Simulation summary

Zr<sub>2</sub>GeSiO<sub>8</sub> (I-4, tetragonal) (ε<sub>biax</sub> = +1.5% in the (110) plane) was studied in PET-OMat-S (machine-learned potential), where its volume equals 10.6 Å³/atom. zinc selenide (P4/nmm, tetragonal) was studied in r2SCAN+D3(BJ), where its computed band gap equals 2.09 eV. In the lab, ZnSe (zincblende, F-43m) shows a band gap of 2.67 eV. Li<sub>2</sub>F (P-3m1, trigonal) (under uniaxial strain of -1.6% in the [11-20] direction) was studied in DFT-PBE, where its volume equals 12.1 Å³/atom. In<sub>3</sub>Ga<sub>3</sub>N<sub>4</sub>As<sub>2</sub> (P3m1, trigonal) (under uniaxial strain of +2.25% in the [0001] direction) was studied in DFT-PBEsol, where its DOS near E<sub>F</sub> (about ±0.4 eV) equals 0.195 states/eV per atom, its elastic strain energy equals 4.172 meV/atom and its stress along the uniaxial loading direction (positive for tension) equals 3.576 GPa. MoPb<sub>2</sub> (P6<sub>2</sub>22, hexagonal) was studied in DFT-r2SCAN, where its elastic stiffness c44 equals 47.20 GPa, its ν<sub>H</sub> equals 0.308, its longitudinal acoustic velocity (polycrystalline average) equals 3.506 km/s, its transverse elastic wave velocity in the polycrystal equals 1.846 km/s and its θ<sub>D</sub> from elastic constants equals 219.1 K. Within DFT-PBE, LiBiHf<sub>2</sub>O<sub>6</sub> (P4/mmm, tetragonal) is found to have a computed band gap of 1.93 eV. SnMoS<sub>4</sub> (P-6m2, hexagonal) (ε<sub>biax</sub> = +2% in the (0001) plane) was studied in DFT (LDA), where its volume equals 19.3 Å³/atom. germanium dioxide (Fm-3m, cubic) was studied in DFT (LDA) (remark: doubtful), where its ΔH<sub>f</sub> equals -1.42 eV atom⁻¹. As measured, GeO2 (amorphous) has a formation enthalpy of -128.3 kcal/mol (298 K, glass). ordered In<sub>0.75</sub>Ga<sub>0.25</sub>As (P-43m, cubic) was studied in DFT-PBE, where its bulk elastic modulus equals 51 GPa. Within rev-vdW-DF2, CdGePSb (R3m, rhombohedral) is found to have a volume of 28.5 Å³/atom. Sn<sub>2</sub>GeSiO<sub>8</sub> (I-4, tetragonal) was studied in DFT-PBE, where its computed band gap equals 1.67 eV. Cs2HF (R-3m) (+1.2% uniaxial strain along [0001]) was studied in WC, where its computed band gap equals 3.07 eV. La3LuO6 (Cm) was studied in DFT-r2SCAN, where its computed band gap equals 4.32 eV. BaSrMn2O6 (P63/mmc) was studied in DFT-PBEsol (remark: not the ground state), where its unit-cell edge length a equals 5.548 Å, its c lattice constant equals 9.104 Å, its ρ<sub>calc</sub> equals 5.896 g/cc, its average nearest-neighbor distance equals 2.077 Å, its shortest O–neighbor distance in the first coordination shell equals 1.902 Å and its d<sub>max</sub> from O to its first coordination shell equals 1.903 Å. Within HSE06@PBE, LiAsO2 (P3m1) (on the lattice of LiSbO2) is found to have a computed band gap of 2.83 eV. Within DFT (LDA), NiHg<sub>4</sub> (Im-3m, cubic) (pressurized to 6 GPa) (remark: doubtful) is found to have a DOS near E<sub>F</sub> (about ±0.2 eV) of 0.293 states/eV per atom. Within DFT-PBEsol, ScZn<sub>2</sub>Te<sub>3</sub>Cl (P-6m2, hexagonal) is found to have a ρ<sub>calc</sub> of 6.061 g/cc, an average nearest-neighbor distance of 2.738 Å, a unit-cell edge length a of 4.190 Å, a c lattice constant of 10.71 Å and an avg. NN distance at the Cl site (3 neighbors) of 2.419 Å. Within DFT-PBE, Ge3Sc2Se3Te3 (C2/m) (at 1.5 GPa) is found to have a volume of 25.5 Å³/atom. Within HSE06@PBE, LiLu<sub>4</sub>AlSe<sub>8</sub> (F-43m, cubic) (ε<sub>biax</sub> = +1.2% in the (110) plane) is found to have a computed band gap of 1.40 eV. Within DFT-PBE, CuAuSn (I4/mmm) is found to have a (ρλ)_c of 14.98 10⁻¹⁶ Ω m². Within DFT-PBE, Pb<sub>2</sub>SbVO<sub>6</sub> (Amm2, orthorhombic) (ε<sub>biax</sub> = +1.5% in the (100) plane) is found to have a computed band gap of 1.54 eV. Within DFT-PBEsol, CuGaO2 (Cmc21) (at 2.5 GPa) is found to have a volume of 11.2 Å³/atom. Measurements on CuGaO2 (R-3m) at ambient pressure find a volume of 11.32 Å³/atom (diffraction). Within DFT-PBEsol, Li<sub>3</sub>Al<sub>2</sub>Bi<sub>2</sub> (C2/m, monoclinic) (under biaxial strain of -2.4% in the (100) plane, other dimensions fixed) is found to have an average nearest-neighbor distance of 2.775 Å, a shortest Bi–neighbor distance in the first coordination shell of 2.748 Å and a d<sub>max</sub> from Bi to its first coordination shell of 2.918 Å. Within revPBE, Li2CdSnS4 (Pmn21) is found to have a computed band gap of 2.16 eV. Experiment gives it a band gap of 3.26 eV (powder, diffuse reflectance).